{"formula": "LuScSi2O7", "sg": "C2/c", "case": "C2 atomic arrangement with 33% mixed pairs", "xc": "WC", "remark": "doubtful: it includes the strain energy of another functional's geometry", "formation energy [eV per atom]": -3.2}
{"formula": "TiHf2VO8", "sg": "P2", "xc": "SCAN", "magnetic moment [μ_B/atom]": 0.1}
{"formula": "CuSbCl4", "sg": "P2/m", "xc": "PBE+D3(BJ)", "remark": "without LO-TO splitting", "top zone-centre optical mode [cm⁻¹]": 250}
{"formula": "TaNbO5", "sg": "Immm", "case": "at a pressure of 1.5 GPa", "xc": "DFT-PBE", "maximum distance from O to its first-shell neighbors [Å]": 2.199, "volume change [%]": -0.715}
{"formula": "Cu2ZnSnO4", "sg": "P4mm", "xc": "PBE+D3(BJ)", "formation energy [eV per atom]": -0.7}
{"formula": "ordered SnZr0.5Ti0.5O3", "sg": "P4/mmm", "xc": "DFT-PBEsol", "unit-cell parameter a [Å]": 4.040, "c-axis length [Å]": 7.992, "ρ [g cm⁻³]": 6.016, "average nearest-neighbor distance ⟨d_NN⟩ [Å]": 2.129, "shortest bond length from Ti to its first coordination sphere [Å]": 1.894, "maximum distance from Ti to its first-shell neighbors [Å]": 2.020}
{"formula": "ordered ZrPCl0.5Br0.5", "case": "nanosheet, ε_biax = +2% in plane", "xc": "DFT-PBEsol", "average nearest-neighbor distance ⟨d_NN⟩ [Å]": 2.645, "out-of-plane distance between the outermost atoms [Å]": 7.281, "shortest bond length from Br to its first coordination sphere [Å]": 2.871, "maximum distance from Br to its first-shell neighbors [Å]": 2.871}
{"formula": "cubic cuprous nitride", "case": "-2.4% [001] uniaxial strain", "xc": "AM05", "min. optical phonon freq. at Γ (imag. as negative) [cm⁻¹]": 59.25}
{"formula": "V5B2Si T2 phase", "case": "-2% [110] uniaxial strain", "xc": "DFT-r2SCAN", "average strain perpendicular to the loading direction [%]": 0.456}
{"formula": "ordered Bi2Se0.5Te2.5", "case": "nanosheet, in-plane uniaxial ε = +2.4%, ⊥ shortest lattice translation", "xc": "HSE06@PBE", "calculated bandgap [eV]": 1.1}
{"formula": "stannite copper manganese tin sulfide", "sg": "I-42m", "case": "biaxially strained by +2.25% in the (001) plane, cell otherwise fixed", "xc": "DFT-PBEsol", "average nearest-neighbor distance ⟨d_NN⟩ [Å]": 2.347, "shortest bond length from S to its first coordination sphere [Å]": 2.317, "maximum distance from S to its first-shell neighbors [Å]": 2.478}
{"formula": "Ni3Fe", "sg": "R-3m", "case": "-3.6% [0001] uniaxial strain", "measured": "unstrained Ni3Fe (Pm-3m): ordered moment = 2.97 μB (for Fe, neutron diffraction)", "xc": "DFT-r2SCAN", "D(E) averaged from about 0.2 eV below to about 0.2 eV above E_F [states/eV per atom]": 0.987, "Fermi-surface average of v_F [10⁵ m/s]": 3.263, "spin polarization near the Fermi level [%]": -72.56, "maximum spin magnetic moment on a single atom [Bohr magnetons]": 2.792}
{"formula": "Pt3PdGeSi3", "sg": "Pm", "xc": "PET-OMat-S (machine-learned potential)", "remark": "without LO-TO splitting", "top zone-centre optical mode [cm⁻¹]": 380}
{"formula": "alpha-quartz SiO2", "sg": "P3221", "case": "-2% biaxial strain in the (0001) plane", "measured": "unstrained SiO2 (P3221): volume = 12.56 Å³/atom (diffraction)", "xc": "PET-OMat-S+D3(BJ) (machine-learned potential)", "volume per atom [Å³ per atom]": 12}
{"formula": "hexagonal lanthanum(III) chloride", "measured": "band gap = 7.0 eV", "xc": "PBE0", "calculated E_g^dir [eV]": 6.485}
{"formula": "GaSc3O6", "sg": "R3", "case": "ε_biax = +2% in the (0001) plane", "xc": "DFT-r2SCAN", "unit-cell parameter a [Å]": 5.368, "c-axis length [Å]": 13.82, "ρ [g cm⁻³]": 4.343, "average nearest-neighbor distance ⟨d_NN⟩ [Å]": 2.038, "shortest bond length from Ga to its first coordination sphere [Å]": 1.981, "maximum distance from Ga to its first-shell neighbors [Å]": 2.114}